Relaxed structures from a DFT study of interstitial Mn in ZrSiO4 (I41/amd)

They can include metastable forms and reference structures, such as a clean host or a free molecule. Learned potentials proposed many of the starting structures, and made any amorphous part.

A periodic cell (MnO64Si16Zr16, charge -2, net moment 1 μB), relaxed in HSE06 with forces of up to 0.14 eV/Å left:
97
Lattice="6.6226 -6.6226 5.988 6.6226 6.6226 5.988 -6.6226 -6.6226 5.988" pbc="T T T"
Mn 1.645 0.057 1.499
O -1.203 -1.639 2.649
O 1.23 -1.702 2.67
Si -0.003 -1.638 3.737
Zr 3.281 1.639 3.736
O 3.322 -2.896 4.196
O 3.27 -0.464 4.228
O -0.024 -2.861 4.815
O 0.049 -0.433 4.818
Zr -0.109 -4.959 5.278
Si 3.308 -1.685 5.276
O 4.489 -4.947 5.627
O -2.234 -5.043 5.691
O 2.052 -4.963 5.687
O 2.094 1.599 5.737
O 4.533 1.632 5.66
O 2.094 -1.703 6.347
O 4.527 -1.667 6.343
Si -3.641 -4.999 6.701
Si 3.302 -4.959 6.725
Zr -0.004 -1.651 6.724
Zr 6.555 4.911 6.686
Zr 6.624 -1.721 6.756
Si 3.336 1.629 6.753
O 6.395 -6.242 7.013
O -0.013 -6.181 7.181
O -0.043 -3.755 7.16
O 6.633 -3.765 7.175
O 6.623 0.395 7.187
O 6.583 2.818 7.153
O 3.32 -6.179 7.801
O -3.331 -3.766 7.809
O 3.349 -3.754 7.821
O 3.356 0.416 7.824
O 3.334 2.87 7.804
O -3.107 -6.238 7.964
Zr 3.333 -8.262 8.222
Si 6.619 1.622 8.248
Zr -3.251 -8.332 8.293
Si 0.006 -4.961 8.255
Si 6.94 -5 8.28
Zr 3.311 -1.651 8.257
O -1.22 -1.67 8.638
O 1.213 -1.706 8.633
O -1.168 -8.288 8.672
O 1.251 -8.297 8.684
O 5.398 -1.651 8.676
O 7.83 -1.669 8.692
O 1.254 -4.963 9.295
O 5.539 -5.041 9.293
O 5.408 1.655 9.336
O 7.835 1.66 9.315
O -1.182 -4.952 9.353
O 7.834 -4.436 9.601
Zr 3.416 -4.958 9.703
Si 0 -1.688 9.704
Zr 9.92 1.63 9.74
Zr 3.295 1.716 9.74
Si 0.03 -8.292 9.754
Si 6.603 -1.636 9.759
O 3.455 -9.398 10.065
O 3.31 -7.014 10.162
O 3.332 -2.86 10.166
O 9.988 -2.874 10.152
O 3.257 -0.433 10.163
O 9.903 -0.449 10.151
O -0.059 -9.499 10.82
O 0.026 -7.072 10.818
O -0.017 -2.9 10.784
O 0.039 -0.468 10.752
O 6.618 -0.394 10.808
O 6.48 -2.78 10.903
Si 3.327 -8.257 11.211
Zr 0.013 -4.995 11.23
Zr 6.636 -4.91 11.232
Si 9.898 -1.666 11.217
Si 3.309 -1.637 11.244
Zr 0.035 -11.613 11.255
O 2.101 -11.042 11.367
O 4.523 -4.967 11.634
O 2.096 -4.961 11.655
O 2.1 -8.289 12.278
O 4.532 -8.272 12.293
O 2.077 -1.705 12.31
O 8.677 -1.672 12.286
O 11.095 -1.666 12.298
O 4.509 -1.637 12.332
Si 3.313 -4.999 12.722
Zr 6.596 -1.641 12.748
O 6.578 -6.208 13.146
O 6.598 -3.754 13.168
O 3.308 -6.227 13.783
O 3.348 -3.803 13.816
Zr 3.306 -8.342 14.212
Si 6.597 -4.995 14.219
O 7.84 -5.027 15.234
O 5.398 -4.993 15.31

A periodic cell (MnO64Si16Zr16, charge -2, net moment 1 μB), relaxed in DD-RSH-CAM with forces of up to 0.15 eV/Å left:
97
Lattice="6.6226 -6.6226 5.988 6.6226 6.6226 5.988 -6.6226 -6.6226 5.988" pbc="T T T"
Mn 1.652 -0.044 1.506
O -1.24 -1.664 2.687
O 1.186 -1.733 2.715
Si -0.029 -1.664 3.755
Zr 3.343 1.662 3.786
O 3.323 -2.896 4.228
O 3.291 -0.448 4.234
O -0.041 -2.867 4.845
O 0.009 -0.447 4.82
Zr -0.058 -4.966 5.269
Si 3.303 -1.667 5.274
O -4.516 -4.623 5.451
O 4.465 -4.933 5.614
O -2.162 -4.986 5.679
O 2.058 -4.969 5.688
O 2.11 1.638 5.73
O 4.534 1.647 5.682
O 2.095 -1.678 6.343
O 4.518 -1.659 6.342
Si -3.449 -4.962 6.726
Si 3.295 -4.956 6.727
Zr -0.008 -1.649 6.733
Zr 6.514 4.848 6.688
Zr 6.627 -1.694 6.752
Si 3.33 1.644 6.764
O 6.358 -6.107 7.004
O 6.62 2.754 7.144
O -0.005 -6.162 7.177
O -0.023 -3.753 7.175
O 6.64 -3.724 7.179
O 6.628 0.377 7.2
O 3.311 -6.162 7.805
O 3.329 -3.753 7.807
O -3.332 -3.723 7.804
O 3.338 0.434 7.826
O 3.331 2.867 7.819
O -3.055 -6.107 7.974
Zr 3.322 -8.26 8.23
Zr 3.314 -1.649 8.248
Zr -3.207 -8.398 8.292
Si 0.011 -4.956 8.255
Si 6.754 -4.966 8.256
Si 6.619 1.598 8.254
O -1.211 -1.659 8.639
O 1.212 -1.679 8.639
O -1.104 -8.252 8.657
O 1.277 -8.28 8.691
O 5.406 -1.652 8.674
O 7.827 -1.664 8.687
O 1.248 -4.97 9.294
O 5.468 -4.986 9.304
O 7.821 1.632 9.331
O 5.412 1.65 9.329
O -1.159 -4.934 9.366
O 7.825 -4.623 9.529
Si 0.062 -8.269 9.748
Zr 3.365 -4.966 9.713
Si 0.004 -1.668 9.708
Zr 9.904 1.64 9.735
Zr 3.289 1.698 9.739
Si 6.607 -1.641 9.751
O 3.387 -9.429 10.106
O 3.348 -2.867 10.137
O 9.892 -0.442 10.149
O 3.321 -7.036 10.166
O 9.956 -2.854 10.163
O 3.298 -0.447 10.161
O 0.017 -0.449 10.746
O -0.026 -9.477 10.808
O 0.038 -7.065 10.821
O -0.015 -2.898 10.754
O 6.608 -0.413 10.804
O 6.543 -2.806 10.864
Zr -0.036 -11.586 11.197
Si 3.323 -8.264 11.219
Zr 0.026 -4.983 11.234
Zr 6.641 -4.925 11.231
Si 3.336 -1.665 11.226
Si 9.868 -1.645 11.223
O 2.109 -4.991 11.639
O 4.518 -4.973 11.64
O 2.103 -8.286 12.283
O 4.524 -8.274 12.296
O 2.121 -1.73 12.267
O 4.547 -1.665 12.293
O 8.652 -1.657 12.28
O 11.034 -1.629 12.313
Si 3.311 -5.025 12.716
Zr 6.608 -1.638 12.74
O 6.592 -6.189 13.143
O 6.599 -3.756 13.151
O 3.301 -6.246 13.77
O 3.309 -3.868 13.826
Zr 3.304 -8.315 14.219
Si 6.599 -4.979 14.206
O 7.82 -4.984 15.24
O 5.396 -4.975 15.288
